Task: estimate the r2SCAN+D3(BJ) result for HfPt3S8 in P-3m1 (at the lattice parameters of TiPt3S8).
Answer: mean distance to the nearest neighbour 2.412 Å and mean distance from the Hf site to its 6 nearest neighbours 2.515 Å

Task: estimate the HSE06+D3 result for Cl in Cmce (at 4 GPa).
Answer: lowest optical phonon at the zone centre (negative if imaginary) 57.56 cm⁻¹

Q: What does HSE06 give for Ir4Cd4AlB in C2/m?
A: The volume is 16.5 Å³/atom.

Q: What does PET-MAD-S 1.6 (machine-learned potential) give for tricopper silicide in I4/mmm?
A: The volume is 11.6 Å³/atom.

Task: estimate the r2SCANh result for Mg2Pb2SnS5 in R3m (P = 2 GPa).
Answer: calculated smallest direct gap 1.405 eV

Task: estimate the r2SCAN result for indium orthoniobate in Pnc2 (under biaxial strain of +2.4% in the (001) plane).
Answer: volume 12.4 Å³/atom
When unstrained InNbO4 (P2/c) is measured, the volume is 11.96 Å³/atom (diffraction).

Q: What does MACE-MPA-0 (machine-learned potential) give for NaNCO in R3m?
A: The formation energy is -1.08 eV/atom.
Experimentally, it has a formation enthalpy of -405 kJ/mol (298.15 K, critically evaluated thermochemical data).

Q: What does PBEsol give for YZrC2 in P4/mmm?
A: The formation energy is -0.42 eV/atom.

Task: estimate the PBEsol result for LaLuV2O8 in I-4m2 (remark: without LO-TO splitting).
Answer: highest zone-center phonon 900 cm-1

Task: estimate the PBE0-1/3+SOC result for Cd3Se2Te in C2 (at the lattice parameters of Hg3Se2Te).
Answer: calculated band gap 1.60 eV

Q: What does PBEsol give for In2AlGaAs2Sb2 in Pm (under biaxial strain of -1.5% in the (001) plane) (remark: without LO-TO splitting)?
A: The highest zone-center phonon is 330 cm-1.

Q: What does PBEsol give for ordered HgSe0.125Te0.875 in P-4m2 (remark: without LO-TO splitting)?
A: The highest zone-center phonon is 153 cm-1.

Task: estimate the LDA result for NbCoSi in F-43m (on the lattice of VCoSi).
Answer: largest spin moment on one atom 0.000 μB

Q: What does r2SCAN+rVV10 give for rhombohedral graphite (carbon) in R-3m (under biaxial strain of -2.4% in the (0001) plane)?
A: The lattice constant a is 2.398 Å, the lattice constant c is 9.966 Å, the density is 2.410 g/cm³, the mean distance to the nearest neighbour is 1.385 Å, the shortest distance from C to its first shell of neighbours is 1.385 Å and the longest distance from C to its first shell of neighbours is 1.385 Å.
As measured, unstrained C (graphite β, rhombohedral, R-3m) has a = 2.461, c = 10.061 Å (hexagonal axes). As measured, unstrained C (lonsdaleite, P63/mmc) has a density of 3.51 g/cm³.

Q: What does PBEsol give for Sr2GaBiO6 in C2/m (on the lattice of Sr2AuBiO6)?
A: The lowest optical phonon at the zone centre (negative if imaginary) is 63.71 cm⁻¹.

Q: What does PBE0 give for CdZn2S3 in I-4m2?
A: The calculated band gap is 3.44 eV.

Q: What does rVV10 give for Zr2SiAsTe2 in P-4m2 (at the lattice parameters of Zr2GeAsTe2)?
A: The calculated band gap is 0.00 eV.

Q: What does HSE06 give for MgAlInSe4 in Imma?
A: The formation energy is -0.96 eV/atom.

Q: What does GW (G0W0 from HSE06) give for ZnGa2SiN4 in I-42m?
A: The calculated band gap is 4.48 eV.

Task: estimate the SG4 result for InGa2P3 in P3m1 (under biaxial strain of -0.8% in the (0001) plane).
Answer: energy relative to the unstrained cell 1.553 meV/atom and mean in-plane stress, positive in tension -1.357 GPa

Task: estimate the r2SCAN result for Y3GaAlN5 in R3m (at the lattice parameters of In3GaAlN5).
Answer: mean distance to the nearest neighbour 2.009 Å and mean distance from the Y site to its 4 nearest neighbours 2.149 Å

Q: What does HSE12s give for RbCrSe2 in R3m?
A: The magnetic moment is 0.75 μB/atom.

Q: What does PBEsol give for ScAuAg in I4mm (-1% uniaxial deformation along [110])?
A: The density of states within about 0.2 eV of the Fermi level is 0.364 states/eV per atom, the mean Fermi velocity is 5.467 10⁵ m/s, the energy relative to the unstrained cell is 1.134 meV/atom and the uniaxial stress, positive in tension is -1.976 GPa.

Q: What does HISS give for Sr2CoAuP2 in P-6m2 (remark: doubtful)?
A: The largest spin moment on one atom is 1.990 μB.

Task: estimate the PBEsol result for BaAg3Ge in I4mm.
Answer: density of states within about 0.2 eV of the Fermi level 0.406 states/eV per atom

Task: estimate the BEEF-vdW result for Mg2RhAl3 in R-3m.
Answer: formation energy -0.42 eV/atom

Q: What does HISS give for Hf2ZrTiN2 in Amm2?
A: The calculated band gap is 0.00 eV.

Task: estimate the mBEEF result for Be4MgSe4Te in Imm2.
Answer: formation energy -0.84 eV/atom

Q: What does HSE06 give for SnGe2Pb2 in Imm2?
A: The formation energy is 0.21 eV/atom.

Q: What does GAM give for HfTiTa2Ge2 in I4mm?
A: The density of states within about 0.4 eV of the Fermi level is 0.515 states/eV per atom.

Task: estimate the LDA result for CsRb2Br3 in P-3m1.
Answer: bulk modulus 19 GPa

Q: What does PET-OMat-S+D3(BJ) (machine-learned potential) give for AgAlSnTe4 in I-4 (remark: without LO-TO splitting)?
A: The highest zone-center phonon is 312 cm-1.